Computed values

MoWTa2 (space group F-43m), niobium substituting for molybdenum (Nb_Mo), 1-in-8 replacement by OFR2 (remark: doubtful: it includes the strain energy of another functional's geometry) => substitution energy 0.19 eV
beta-Ge3N4 (space group P63/m), Ag substituting for Ge, 8.33% Ag by DD-RSH-CAM (remark: doubtful) => calculated widest gap near the Fermi level 2.294 eV
Sr2Cu2CoO2S2 (space group I4/mmm) by HSE06 => largest spin moment on one atom 2.599 μB [measured: ordered moment 3.8 μB (for Co, 5 K, powder neutron diffraction)]
InSc4YN6 (space group P-3m1), neutral hydrogen interstitial (H_i), 36 atoms per supercell, pure elements as reference by r2SCAN+D3(BJ)-ATM => formation energy 0.90 eV
CoAs2O6 (space group P-31m), (11-20) surface, 4.8 Å film by r2SCAN (remark: not the ground state) => magnetic moment 0.33 μB/atom
VCuMgO4 (space group Cmcm), chlorine substituting for oxygen (Cl_O) (4-fold site), 1-in-16 replacement by optB88-vdW => calculated gap between filled and empty levels 0.525 eV
Mg2Zn4S5Te (space group P3), neutral Zn vacancy (next to 3 S and 1 Te), 36-atom cell by HSEsol => calculated widest gap near the Fermi level 2.275 eV, calculated gap between filled and empty levels 0.517 eV, net spin moment of the cell 2 μB, largest spin moment on one atom 0.433 μB
ZnPd5 (space group P-62m) by HSE06 => calculated band gap 0.00 eV